According to GGA-PBEsol, wurtzite BP (P63mc) (remark: without LO-TO splitting) has a highest phonon wavenumber at q = 0 (without LO–TO splitting) of 808 cm^-1. When BP (zinc blende, F-43m) is measured, the highest zone-centre phonon is 794 cm⁻¹ (300 K, Raman scattering).
According to GGA-PBEsol, rocksalt lanthanum monosulfide (remark: without LO-TO splitting) has a highest phonon wavenumber at q = 0 (without LO–TO splitting) of 268 cm^-1.